First-principles data

According to Stillinger-Weber (force field), CdHg2Zn5Se8 (space group Pm, no. 6) has a bulk modulus B0 of 63 GPa. According to vdW-DF-cx, Mg2PI (space group R3m, no. 160) has an average electron effective mass of 0.19 m0. At the GW (G0W0 from PBE) level, rocksalt BaTe shows a calculated direct band gap of 2.876 eV. At the DFT-HSE06 level, aktashite (Cu6Hg3As4S12) shows a calculated band gap Eg of 1.18 eV. According to DFT (LDA), MoPt2-type VNi2 (+2% uniaxial strain along [100]) has a V/N of 10.7 A^3/atom. Measurements on unstrained VNi2 (Immm) find a volume of 11.57 Å³/atom (diffraction). According to MACE-MPA-0 (machine-learned potential), PdAuSn4Sb4 (space group C222, no. 21) (+2.4% uniaxial strain along [010], other dimensions held) has a strain energy per atom of 3.282 meV atom⁻¹ and a σ_uniaxial (tensile > 0) of 1.622 GPa. According to DFT-PBE, Pb5S2Se3 (space group R-3m) (remark: doubtful) has an average electron effective mass of 0.14 m0. According to DFT (LDA), BiF3 (space group Fm-3m, no. 225) has a harmonic mean of the directional hole effective masses of 1.624 m0. According to PET-OMat-S (machine-learned potential), MoAs (space group P63/mmc, no. 194) has a V/N of 16.3 A^3/atom. According to WC, BaVSe3 (space group P63/mmc, no. 194) (no spin) (remark: doubtful: it includes the strain energy of another functional's geometry) has a total energy referenced to the ferromagnetically initialised calculation of 114.4 meV per V atom. At the WC level, Hf3VO8 (space group C2/m, no. 12) (remark: doubtful) shows a density of states within about 0.4 eV of the Fermi energy of 0.266 states/eV per atom and a spin polarization near the Fermi level of 99.51 %. According to rev-vdW-DF2, MgPbO2 (space group P4mm, no. 99) has a V/N of 17.5 A^3/atom.